crystal & symmetry & case & theory & remark & result & expt. \\
\hline
CaSnTeO6 & P312 & +3% uniaxial strain along [1-100], other dimensions held & HSE06+BSE & - & binding energy of the lowest direct exciton 1.004 eV; refractive index at 589 nm with excitons 1.933 & - \\
MoPSb & Cmc21 & - & GGA-PBEsol & - & theoretical band gap 0.0 eV & - \\
C4H8N2O2Se & P-1 & - & HSE06+D3 & doubtful: the cell may not be fully relaxed & mean electron mass 3.09 m_e & - \\
K3GaH2F4 & C2/m & - & PET-MAD-S 1.6 (machine-learned potential) & - & volume 16 Å³/atom & - \\
MnFe2Pt2Ni5 & P4mm & - & PET-OMat-S (machine-learned potential) & - & volume 12 Å³/atom & - \\
Ge₆SiO₈ & F4̄3m, #216 & - & SevenNet-0 (machine-learned potential) & - & energy of formation -1.6 eV/atom & - \\
AgSO₃ & P2₁/m, #11 & - & HSE & - & mean electron mass 1.30 m_e & - \\
V₂Ir & I4/mmm, #139 & - & LDA & without LO-TO splitting & top optical phonon 364 cm-1 & - \\
Co₂NiAl₄ & R3̄m, #166 & - & GGA-PBEsol & - & density of states within about 0.2 eV of the Fermi level 0.423 states/eV per atom; shear modulus (Hill average) 94.56 GPa; Young's modulus (Hill average) 236.0 GPa; elastic constant C11 296.3 GPa; elastic constant C12 99.34 GPa; elastic constant C13 87.23 GPa & - \\
InGaAlTe4 & P-4 & P-4 order with 67% unlike pairs & MACE-MPA-0 (machine-learned potential) & doubtful & volume 34 Å³/atom & - \\
VSn₄ & I4̄2m, #121 & - & PET-OMat-S (machine-learned potential) & - & volume 25 Å³/atom & - \\
Li₃Y₃Pd₂PtSi₃ & Cm, #8 & Cm configuration & PET-OMAD-S (machine-learned potential) & - & bulk modulus 101 GPa & - \\
Fe₆In₂SnPb₃ & Imm2, #44 & under 9 GPa & MACE-MPA-0 (machine-learned potential) & not the ground state & volume 18 Å³/atom & - \\
Cd2STe & R3m & - & PET-OMAD-S (machine-learned potential) & - & volume 29 Å³/atom & - \\
Na₂BaSrB₂O₆ & Cm, #8 & -1% (100) biaxial strain & HSE & - & mean electron mass 0.52 m_e & - \\
CuAl₂AsSe₂ & I4̄m2, #119 & at the lattice parameters of CuAl₂PSe₂ & M06-2X & - & theoretical smallest direct gap 4.502 eV & - \\
Ti₂PdS₆ & P1̄, #2 & - & SevenNet-0+D3(BJ) (machine-learned potential) & without LO-TO splitting & top optical phonon 522 cm-1 & - \\
Pd₃Sb₂Sn₃ & R3̄m, #166 & - & PET-OMAD-S (machine-learned potential) & - & elastic constant C44 41.90 GPa; Poisson's ratio (Hill average) 0.415; longitudinal speed of sound in a polycrystal 3.369 km/s; transverse speed of sound in a polycrystal 1.282 km/s; elastic Debye temperature 156.6 K & - \\
RbAlBiH & P3m1, #156 & - & r²SCAN & - & elastic constant C33 29.18 GPa; elastic constant C44 14.62 GPa; Poisson's ratio (Hill average) 0.232; longitudinal speed of sound in a polycrystal 3.125 km/s; transverse speed of sound in a polycrystal 1.847 km/s; elastic Debye temperature 200.2 K & - \\
MgCdZn₄Se₆ & P3m1, #156 & - & HSE & - & lattice constant a 4.103 Å; lattice constant c 20.22 Å; density 4.913 g/cm³; mean distance to the nearest neighbour 2.488 Å; shortest distance from Mg to its first shell of neighbours 2.536 Å; longest distance from Mg to its first shell of neighbours 2.576 Å & - \\
TlFeCl6 & R-3 & - & r²SCAN & doubtful & hole mass (harmonic mean over directions) 1.800 m_e & - \\
Rh₂Pt₅ & C2/m, #12 & +2% uniaxial deformation along [100] & GGA-PBEsol & - & density of states within about 0.2 eV of the Fermi level 1.820 states/eV per atom; energy relative to the unstrained cell 3.935 meV/atom; uniaxial stress, positive in tension 4.268 GPa & - \\
La2GaAl2Ge & P-6m2 & - & GGA-PBEsol & - & density of states within about 0.2 eV of the Fermi level 0.436 states/eV per atom & - \\
MnFe₃ & Pmmn, #59 & - & SevenNet-0 (machine-learned potential) & - & volume 11 Å³/atom & - \\
MgPb3Se2Te2 & R3m & - & HSE & - & lattice constant a 4.359 Å; lattice constant c 43.25 Å; density 7.413 g/cm³; mean distance to the nearest neighbour 3.028 Å; shortest distance from Pb to its first shell of neighbours 3.031 Å; longest distance from Pb to its first shell of neighbours 3.257 Å & - \\
Sc₂InGaN₄ & Pm, #6 & - & HSE & - & volume 14 Å³/atom & - \\
C₁₄H₄S₁₂ & P1̄, #2 & -3% biaxial strain in (001), no Poisson relaxation & r²SCAN+D3(BJ) & - & mean electron mass 2.17 m_e & - \\
C₃₂H₃₄N₂O₂Se₂ & P1̄, #2 & - & r²SCAN+D3(BJ) & doubtful & lattice constant c 15.96 Å & - \\
LiAg3HfTe4 & P-43m & - & r²SCAN & - & theoretical band gap 1.9 eV & - \\
MgAu₂GeSe₄ & I4̄2m, #121 & - & r²SCAN & - & energy of formation -0.4 eV/atom & - \\
rock-salt LaN & Fm-3m & - & r²SCAN & - & bulk modulus 131 GPa & bulk modulus 135.5 GPa (powder, high-pressure XRD) \\
Nb12AlSi5C6 & P-62m & - & GGA-PBEsol & - & energy of formation -0.6 eV/atom & - \\